Calculated properties

With PBEsol, we obtain for a (001)-oriented surface of cobalt metal (No. 225) (12.1 Å film) a surface energy per unit area of 2.9 J m⁻². In experiments on Co (Fm-3m), the mean surface energy is 1.95 J/m² (solid at melting point).
Calculations on a 2D sheet of ordered GeS0.5Se0.5 (No. 26) (2 layers) with PBE0@PBE (remark: doubtful) yield an IP of 5.4 eV. Measurements on GeS0.5Se0.5 (alloy, Pnma) find an ionisation energy of 5.6 eV (XPS).
Calculations on a neutral N vacancy (next to 1 Hf and 5 Ti) in HfTi2N3 (I4/mmm) (30-atom cell, from the pure elements) with PBEsol yield a ΔEf of 3.2 eV.
With PW91, we obtain for a neutral Ni-on-Al antisite defect (NiAl) in NiCuAl2 (No. 123) (32-atom cell) a density of electronic states g(E) within roughly 0.4 eV on either side of the Fermi level of 0.324 states/eV per atom.